First-principles data

formula	space group	system	functional	remark	result	lab value
LaBiAl2O6	I-42m	-	WC	doubtful: it includes the strain energy of another functional's geometry	formation energy from the elements -2.9 eV/atom	-
InGaSSe	P-6m2	-	optB88-vdW	-	hole eff. mass (directional harmonic avg.) 0.339 mₑ	-
MgZnO2	P3m1	at 5 GPa	PBE+D3	-	average volume per atom 12 Å3/atom	-
WMoS4	Pm	-	GFN1-xTB (tight binding)	-	calculated energy gap 1.4 eV	WMoS4 (alloy, P63/mmc): band gap = 1.4 eV (photoluminescence at ambient conditions)
LaScBi2O6	R3	-	DFT (PBE)	-	formation energy from the elements -2.3 eV/atom	-
wurtzite CdTe	-	-	PET-MAD-S 1.6 (machine-learned potential)	-	shear modulus (VRH average) 13.29 GPa; aggregate Young's modulus Y (VRH) 35.70 GPa; elastic constant C11 57.20 GPa; elastic constant C12 30.61 GPa; elastic constant C13 25.35 GPa; elastic constant C33 64.86 GPa	CdTe (F-43m): shear modulus = 13.9 GPa (polycrystal); CdTe (cubic, F-43m): Young's modulus = 36.52 GPa
Ga3AlB2N6	Amm2	-	rev-vdW-DF2	-	average volume per atom 13 Å3/atom	-
Ge2Ga2Te5	P-3m1	-2.4% (0001) biaxial strain	BLYP	doubtful: the k-mesh, or the interpolation on it, may be too coarse	electronic density of states near the Fermi level (within about 0.2 eV) 0.427 states/eV per atom	-
W2PtNi	Pmmm	-	SevenNet-l3i5 (machine-learned potential)	-	formation energy from the elements -0.1 eV/atom	-
LuTaN2F2	P-4m2	-	SevenNet-0 (machine-learned potential)	-	frequency of the lowest Γ-point optical mode (negative values denote imaginary frequencies) -101.6 cm⁻¹	-
α-CsPbBr3	-	-	HSE06@PBE	-	calculated energy gap 2.0 eV	-
VWN2	Imm2	+1% (010) biaxial strain	rev-vdW-DF2	-	electronic density of states near the Fermi level (within about 0.2 eV) 0.524 states/eV per atom; average band velocity magnitude at EF 3.775 10⁵ m/s	-
wurtzite MgO	P6_3mc	+2% (11-20) biaxial strain	DFT (PBEsol)	-	total (electronic + ionic) dielectric constant 6	unstrained MgO (phase not stated): static permittivity = 9.65 (298 K, at 100 Hz)
MoCr2Si6	C222	-0.5% (010) biaxial strain	DFT (PBEsol)	-	calculated direct gap Eg,dir 0.421 eV	-
Ir3Pb2Se2	R-3m	-	MACE-MPA-0 (machine-learned potential)	doubtful: it relaxed to a cell whose proportions differ from the given one's by over 8%	formation energy from the elements 0.0 eV/atom	-
W3ReS5Se3	P3m1	-	DFT-LDA	-	electronic density of states near the Fermi level (within about 0.4 eV) 0.246 states/eV per atom	-
BSb	P3m1	-	DFT-LDA	-	average volume per atom 17 Å3/atom	-
Sr2ZnS3	Pnma	+2.4% (001) biaxial strain	DFT (PBE)	-	calculated direct gap Eg,dir 2.301 eV	-
GeBiSbTe4	I-4m2	-	DFT (PBE)	-	frequency of the lowest Γ-point optical mode (negative values denote imaginary frequencies) -111.8 cm⁻¹	-
NaCuS	P4/nmm	+2% (001) biaxial strain	PET-MAD-S 1.6 (machine-learned potential)	without LO-TO splitting	highest optical phonon frequency at Γ 259 cm⁻¹	-
InGa2As3	P3m1	-	DFT (PBEsol)	-	frequency of the lowest Γ-point optical mode (negative values denote imaginary frequencies) 42.48 cm⁻¹	-
B1 LaAs	-	-3.6% biaxial strain in (001), no Poisson relaxation	DFT (PBE)	-	E(ε) − E(0) 47.67 meV atom⁻¹; average in-plane normal stress (+ tensile, − compressive) -7.859 GPa	-
MgCuPCl	Pmm2	uniaxially strained by +1.5% along [100]	DFT (PBE)	-	longest center-to-vertex distance in the P coordination polyhedron 2.504 Å; mean transverse normal strain -0.211 %	-
GaAlPSb	P3m1	-	DFT (PBE)	-	frequency of the lowest Γ-point optical mode (negative values denote imaginary frequencies) 61.16 cm⁻¹	-
cubic MoC	-	in the NbC lattice	LDA (VWN)	-	electronic density of states near the Fermi level (within about 0.2 eV) 0.695 states/eV per atom; average band velocity magnitude at EF 5.412 10⁵ m/s; maximum site-projected spin moment 0.000 Bohr magnetons	-
PtNiGeSi	P2_1/m	uniaxially strained by +3% along [010]	PET-MAD-S 1.6 (machine-learned potential)	-	E(ε) − E(0) 3.955 meV atom⁻¹; uniaxial stress (tension positive) 2.934 GPa	-
Zr5SiN8	F-43m	-	DFT-LDA	-	formation energy from the elements -1.9 eV/atom	-
alpha-HgS	-	-	PBEsol+D3(BJ)	-	hole eff. mass (directional harmonic avg.) 1.679 mₑ	-
Sc2Hf3C4P	R3m	-	DFT (PBEsol)	-	electronic density of states near the Fermi level (within about 0.2 eV) 0.261 states/eV per atom	-
Nb2AsP	Cm	-	LAK	doubtful: it includes the strain energy of another functional's geometry	formation energy from the elements -0.8 eV/atom	-
pyrochlore Y2Zr2O7	-	-2.4% (001) biaxial strain	DFT (PBEsol)	-	average volume per atom 12 Å3/atom	-
W2Mo2SeTe7	P3m1	-	rev-vdW-DF2	-	electron effective mass 0.56 mₑ	-